When Bi₂Te₃ (P3̄m1) is calculated with r2SCAN+rVV10, the pressure coefficient of the band gap dE_g/dP is -103 meV/GPa, the theoretical band-gap deformation potential dE_g/d ln V is 2.85 eV, the theoretical rate of change of the minimum vertical gap with the natural logarithm of volume is 2.85 eV and the bulk modulus (K) is 27.6 GPa. In the lab, Bi2Te3 (R-3m) shows a pressure slope of the gap of -20 meV/GPa and a bulk modulus of 37.4 GPa (at room temperature). When C₈H₆Br₂O₄ (P2₁/c) is calculated with r2SCAN+rVV10, the pressure coefficient of the band gap dE_g/dP is -90.0 meV/GPa, the theoretical band-gap deformation potential dE_g/d ln V is 1.32 eV, the theoretical rate of change of the minimum vertical gap with the natural logarithm of volume is 1.23 eV and the bulk modulus (K) is 14.6 GPa. When Zr₂O(PO₄)₂ (Cmce) is calculated with r2SCAN meta-GGA, the pressure coefficient of the band gap dE_g/dP is 31.3 meV/GPa, the theoretical band-gap deformation potential dE_g/d ln V is -4.97 eV, the theoretical rate of change of the minimum vertical gap with the natural logarithm of volume is -5.32 eV and the bulk modulus (K) is 159 GPa. When Ba₃Mn₂O₈ (R3̄m) is calculated with r2SCAN+U, the pressure coefficient of the band gap dE_g/dP is 0.1 meV/GPa, the theoretical band-gap deformation potential dE_g/d ln V is -0.01 eV, the theoretical rate of change of the minimum vertical gap with the natural logarithm of volume is -0.03 eV, the logarithmic derivative of the magnetic moment with respect to volume is 0.12 and the bulk modulus (K) is 78.4 GPa. When Ba3Ca3Cr2N8 (P212121) is calculated with r2SCAN meta-GGA, the pressure coefficient of the band gap dE_g/dP is 17.1 meV/GPa, the theoretical band-gap deformation potential dE_g/d ln V is -1.24 eV, the theoretical rate of change of the minimum vertical gap with the natural logarithm of volume is -1.25 eV and the bulk modulus (K) is 73.0 GPa. We ran r2SCAN+rVV10 on C₁₄H₁₃AgF₆N₅P (P1̄) and found that its pressure coefficient of the band gap dE_g/dP is -104 meV/GPa, its theoretical band-gap deformation potential dE_g/d ln V is 1.60 eV, its theoretical rate of change of the minimum vertical gap with the natural logarithm of volume is 1.47 eV and its bulk modulus (K) is 15.5 GPa. When Pb₄As₂S₆ICl (Pmn2₁) is calculated with r2SCAN+rVV10, the pressure coefficient of the band gap dE_g/dP is -74.9 meV/GPa, the theoretical band-gap deformation potential dE_g/d ln V is 2.04 eV, the theoretical rate of change of the minimum vertical gap with the natural logarithm of volume is 1.73 eV and the bulk modulus (K) is 27.2 GPa. We ran r2SCAN meta-GGA on AuO (P2₁/c) and found that its pressure coefficient of the band gap dE_g/dP is 0.4 meV/GPa, its theoretical band-gap deformation potential dE_g/d ln V is -0.03 eV, its theoretical rate of change of the minimum vertical gap with the natural logarithm of volume is -0.75 eV and its bulk modulus (K) is 78.4 GPa.